Calculations on triclinic FeN4 [P-1, No. 2] (under biaxial strain of -3% in the (001) plane) with PBEsol yield a lowest Γ-point phonon frequency excluding acoustic modes (imaginary reported as negative) of 346.8 cm⁻¹.
With MACE-MPA-0 (machine-learned potential), we obtain for trigonal Al3BN3Sb [P3m1, No. 156] a volume per atom of 12.5 Å3/atom.
Calculations on rhombohedral Y3Ge2 [R-3m, No. 166] with LDA yield a lowest Γ-point phonon frequency excluding acoustic modes (imaginary reported as negative) of 73.25 cm⁻¹.
Calculations on tetragonal KAlSe2 [I4/mcm, No. 140] with r2SCAN yield an electron effective mass of 0.24 m₀.
With PET-OMat-S (machine-learned potential), we obtain for HfPt2Si2 [I4/mmm] a volume per atom of 16.0 Å3/atom.
Calculations on tetragonal TiNb [I4/mmm, No. 139] with r2SCAN yield a unit-cell edge length a of 4.652 Å, a c of 12.97 Å, a calculated density of 6.660 g/cm^3 and an avg. NN distance r_NN of 2.816 Å.
With Hartree-Fock, we obtain for triclinic MgCdSi2SbAs3 [P1, No. 1] a volume per atom of 26.3 Å3/atom.
Calculations on rutile GeO2 [P4_2/mnm, No. 136] (uniaxial strain ε = +0.8% along [001]) with PBEsol+D3(BJ) yield a volume per atom of 9.4 Å3/atom. In the lab, unstrained GeO2 (P42/mnm) shows a volume of 9.22 Å³/atom (diffraction).